Measurements on Ir (Fm-3m) find a C44 of 270 GPa (0 K), a Poisson's ratio of 0.26 (fcc, 293 K), a longitudinal speed of sound of 5.444 km/s (298 K, quasi-isotropic), a transverse speed of sound of 3050 m/s (fcc) and a Debye temperature of 430 K (fcc, mean value). Calculations on Ir with DFT-PBE yield a C44 of 259.6 GPa, a Hill-averaged Poisson ratio of 0.237, a longitudinal wave velocity of the polycrystalline aggregate of 5.413 km/s, a polycrystalline transverse sound velocity of 3.179 km/s and a Debye temperature ΘD from the average sound velocity of 430.6 K. Calculations on CoPdB (space group Fmmm, orthorhombic) with DFT-PBE yield a near-Fermi-level density of states (DOS, window half-width ≈ 0.2 eV) of 0.848 states/eV per atom, a spin polarization ratio near the Fermi energy of -45.83 % and a maximum local spin moment of 0.974 μB. Calculations on LaScAlN3 (space group P3m1, trigonal) with PET-MAD-S 1.6 (machine-learned potential) yield a formation energy from the elements of -1.5 eV per atom. Calculations on Mo2NbN3 (space group P-3m1, trigonal) with AM05 yield a near-Fermi-level density of states (DOS, window half-width ≈ 0.2 eV) of 0.638 states/eV per atom. Calculations on La3Sc2As5 (space group C2/m, monoclinic) (external pressure of 6 GPa) with PET-OMAD-S (machine-learned potential) yield an atomic volume of 23 Å3/atom. With HSE03, we obtain for YAlO3 (space group R-3c, rhombohedral) (initial symmetry R-3c) a calculated energy band gap of 6.6 eV. Calculations on LiCdAuSn (space group F-43m, cubic) with PET-OMat-S (machine-learned potential) yield an atomic volume of 20 Å3/atom. In the lab, PtSn4 (Ccce) shows a = 6.404, b = 11.309, c = 6.365 Å (single crystal, 100 K, single-crystal X-ray diffraction, on the paper's own axes). With DFT-r2SCAN, we obtain for PtSn4 (space group Ccce, orthorhombic) ((001) biaxial strain, ε = +1%) a length of lattice vector a of 6.529 Å, a cell length b of 11.58 Å, a lattice parameter c of 6.413 Å, a density ρ of 9.177 g/cm^3, a mean distance to the closest neighbouring atom of 2.814 Å and a minimum first-shell distance around Pt of 2.814 Å.